InGaAlAs3 (space group P3m1, #156), (11-20) surface plane, 10.3 Å film | DFT (PBEsol) | theoretical smallest direct gap: 1.078 eV
CsRbClI (space group R3m), (11-20) surface, 10.2 Å film | vdW-DF-cx | theoretical smallest direct gap: 3.791 eV
tetragonal LiInO2, (0 0 1) surface plane, 4.8 Å film | HSE06@PBE | theoretical smallest direct gap: 2.492 eV
ScAlN2, (110) film, about 8 Å thick ({100} on the underlying cubic axes), with Lu for the outermost Sc | HSEsol | theoretical smallest direct gap: 1.579 eV
Cd2SSe (space group R3m), (11-20) surface, 4.2 Å film | HSE06@PBE | theoretical smallest direct gap: 2.844 eV
Sn2S3Se (space group Cm, #8) | HSE06 hybrid DFT | theoretical smallest direct gap: 1.587 eV
Mg2ZnO3 (space group P-3m1, #164), (10-10) surface plane, 5.2 Å film | HSE06 hybrid DFT | theoretical smallest direct gap: 2.724 eV
GaAlN2 (space group Pmc2_1, #26), (0 1 0) surface plane, 5.4 Å film | DFT (PBE) | theoretical smallest direct gap: 2.564 eV
SiO2 (space group Pna2_1, #33), (1 0 0) surface plane, 10.2 Å film | DFT (PBEsol) | theoretical smallest direct gap: 2.297 eV [experimental value: bulk SiO2 (P42/mnm): optical gap = 8.75 eV (single crystal, 290 K, optical absorption threshold)]
Ge3H, sheet, with Br for the outermost H | HSE06 hybrid DFT | theoretical smallest direct gap: 0.604 eV
wurtzite ZnTe (space group P63mc) | HSE06@PBE | theoretical smallest direct gap: 1.985 eV [experimental value: ZnTe (P63mc): band gap = 2.3 eV (nanostructure, micro-photoluminescence of single nanowires at room temperature)]
Al4P2AsSb (space group R3m, #160), (11-20) surface plane, 8.0 Å film | HSEsol | theoretical smallest direct gap: 1.791 eV
SiGe (space group R-3m, #166), (0001) surface plane, 19.2 Å film, hydrogen-capped | GLLB-SC | theoretical smallest direct gap: 1.602 eV
CdSiCTe (space group R3m), (11-20) surface, 7.8 Å film | DFT (PBEsol) | theoretical smallest direct gap: 0.764 eV
CdZnS2 (space group R3m, #160), (11-20) surface plane, 5.9 Å film | GLLB-SC | theoretical smallest direct gap: 3.719 eV
Na2AgIn3S6 (space group C2/m, #12), (0 1 0) surface plane, 17.0 Å film | HSE06@PBE | theoretical smallest direct gap: 2.227 eV